formula  symmetry  system  functional  remark  result  expt.
AsCa$_2$MgP  Cmc2$_1$, No. 36  -  r2SCAN  -  calculated band gap 1.70 eV  -
As$_3$In$_4$N  Amm2, No. 38  -  PBEsol  -  D(E) averaged from about 0.2 eV below to about 0.2 eV above E$_F$ 0.176 states/eV per atom  -
Ca$_5$Ga  P4/mmm, No. 123  -  PBEsol  without LO-TO splitting  maximum zone-center phonon frequency (no LO-TO splitting) 173 1/cm  -
ordered Al$_{0.75}$Ga$_{0.25}$O  P1, No. 1  uniaxially strained by +1.2% along [001]  r2SCAN  -  lowest q = 0 optical phonon frequency ν$_{opt}$ (minus sign if imaginary) 149.3 1/cm; direction-averaged optical dielectric constant 3.899; n$_∞$ (orientational average) 1.975  -
Au$_2$CuPd$_5$  I4/mmm, No. 139  -  PBEsol  -  bulk modulus 193 GPa  -
Br$_4$H$_2$IIn  P1, No. 1  -  MACE-MPA-0+D3(BJ) (machine-learned potential)  -  formation energy from the elements -0.74 eV/atom  -
ZrIr2Zn  P4/mmm  -  HSE06  -  formation energy from the elements -0.82 eV/atom  -
zinc blende BeO  -  -  PBEsol  -  Tr(κ$_L$)/3 at 300 K 414.6 W m⁻¹ K⁻¹; directionally averaged lattice thermal conductivity at 300 K without isotope scattering 424.8 W m⁻¹ K⁻¹  BeO (wurtzite, P63mc): thermal conductivity 260 W/(m K)
Zn4Te3Se  Cm  -  HSE06  -  bulk modulus 32 GPa  -
rock-salt CaO  Fm-3m  at 12 GPa  r²SCAN+D4  -  V/N 12.6 Å^3/atom  CaO (Fm-3m) at ambient pressure: volume 13.91 Å³/atom (diffraction)
CNb$_3$  Cmcm, No. 63  -  optB86b-vdW  -  D(E) averaged from about 0.2 eV below to about 0.2 eV above E$_F$ 0.484 states/eV per atom  -
CN$_3$Ti$_2$V$_2$  Imm2, No. 44  -  r2SCAN  -  V/N 9.2 Å^3/atom  -